Simulation summary

AlCd2KSe4 (space group I-4, tetragonal), at 2 GPa | GGA-PBEsol (remark: without LO-TO splitting) | highest phonon wavenumber at q = 0 (without LO–TO splitting) 349 1/cm
LaLiS2 (space group P-3m1, trigonal) | WC | volume 23 Å^3/atom
C4Mo2TaW (space group P3m1, trigonal) | PET-OMat-S (machine-learned potential) | volume 11 Å^3/atom
Ni2SnZr2 (space group Cmmm, orthorhombic) | OFR2 | volume 17 Å^3/atom; vs observed: Ni2SnZr2 (P4/mbm): volume 17.05 Å³/atom (diffraction)
Mg7Sn (space group Fm-3m, cubic) | PET-MAD-S 1.6 (machine-learned potential) | ΔE_f -0.1 eV/atom
Mg6Se5S (space group P-62m) | GGA-PBEsol | direction-averaged hole mass m_h (harmonic mean) 0.431 m0 | arithmetic mean of the Voigt and Reuss shear moduli 36.53 GPa | Young's modulus (Voigt–Reuss–Hill average) 92.54 GPa | maximum zone-centre vibrational frequency of the computational cell 375.4 1/cm | mixing energy relative to MgSe and MgS in the P63/mmc structure 5.799 meV per atom | Poisson's ratio ν_H in the Hill approximation 0.267
NbO4Sb4Ta3 (space group P1, triclinic) | WC | density of states within about 0.4 eV of the Fermi energy 0.413 states/eV per atom
HfTe4Ti (space group P2/m, monoclinic) | optB88-vdW (remark: without LO-TO splitting) | highest phonon wavenumber at q = 0 (without LO–TO splitting) 227 1/cm
AlAsGaN (space group P-4m2, tetragonal) | HSE06 hybrid DFT | lowest ω_opt(Γ) (< 0 if imaginary) 79.24 1/cm
Zr2WS6 (space group C2/m) | GGA-PBEsol | density of states within about 0.2 eV of the Fermi energy 0.548 states/eV per atom
SrC2 (space group P42/mnm) | vdW-DF3-opt1 (remark: without LO-TO splitting) | highest phonon wavenumber at q = 0 (without LO–TO splitting) 1907 1/cm; vs observed: SrC2 (I4/mmm): highest zone-centre phonon 1852 cm⁻¹ (Raman)
CuIn2PSe2 (space group I-4m2, tetragonal), at 8 GPa | GGA-PBEsol (remark: doubtful: the gap is so narrow that the bands may be crossed or inverted) | calculated E_gap 0.1 eV
Ba4InMg (space group P4/mmm, tetragonal) | HISS (remark: doubtful) | density of states within about 0.2 eV of the Fermi energy 0.662 states/eV per atom
Au2BaSeSiTe3 (space group P1, triclinic), +1.6% uniaxial strain along [100], other dimensions held | r2SCAN meta-GGA | lowest ω_opt(Γ) (< 0 if imaginary) 18.88 1/cm
AlAsGa2P2 (space group Imm2, orthorhombic) | r2SCAN meta-GGA | direction-averaged hole mass m_h (harmonic mean) 0.281 m0
Ag2Ba2F2SeTe (space group P4mm, tetragonal), +3% biaxial strain in the (100) plane, other dimensions held | HSE06 hybrid DFT | average nearest-neighbor distance 2.765 Å | shortest center-to-vertex distance in the Ba coordination polyhedron 2.661 Å | longest Ba bond length in the first coordination shell 2.751 Å
CdHgS2 (space group I-42d) | optB88-vdW | calculated smallest direct gap 0.248 eV
perovskite-type BRh3Sm | PBEsol+U (remark: doubtful: the cells may be in different spin or electronic states, so their differences needn't come from the stated change) | density of states within about 0.4 eV of the Fermi energy 1.406 states/eV per atom | spin polarization near the Fermi level 58.95 % | highest spin moment of any atom 5.321 μ_B
Li4OBr2 (space group I4/mmm), +2.25% uniaxial strain along [110], other dimensions held | HSE06 hybrid DFT | average nearest-neighbor distance 2.156 Å | shortest center-to-vertex distance in the Li coordination polyhedron 1.871 Å | longest Li bond length in the first coordination shell 1.972 Å
NbV4Zr (space group F-43m, cubic) | MACE-MPA-0 (machine-learned potential) | volume 16 Å^3/atom
GaInLi2Mg2O6 (space group C2, monoclinic) | rev-vdW-DF2 | direction-averaged hole mass m_h (harmonic mean) 1.219 m0
Ge2NiPtSi2 (space group R-3m, rhombohedral) | SevenNet-0 (machine-learned potential) | stiffness matrix element C44 18.76 GPa | Poisson's ratio ν_H in the Hill approximation 0.437 | polycrystalline longitudinal sound velocity 4.344 km/s | speed of sound (shear waves, polycrystal) 1.454 km/s | elastic Debye temperature θ_D 196.0 K
GaPSSe3 (space group P1), +0.5% biaxial strain in the (001) plane | r2SCAN meta-GGA (remark: without LO-TO splitting) | highest phonon wavenumber at q = 0 (without LO–TO splitting) 507 1/cm
AuCu3In2 (space group Amm2, orthorhombic) | r2SCAN meta-GGA | density of states within about 0.2 eV of the Fermi energy 0.218 states/eV per atom | unscreened plasma energy averaged over polarisation directions 7.751 eV | direction-averaged ρλ 10.44 10⁻¹⁶ Ω m²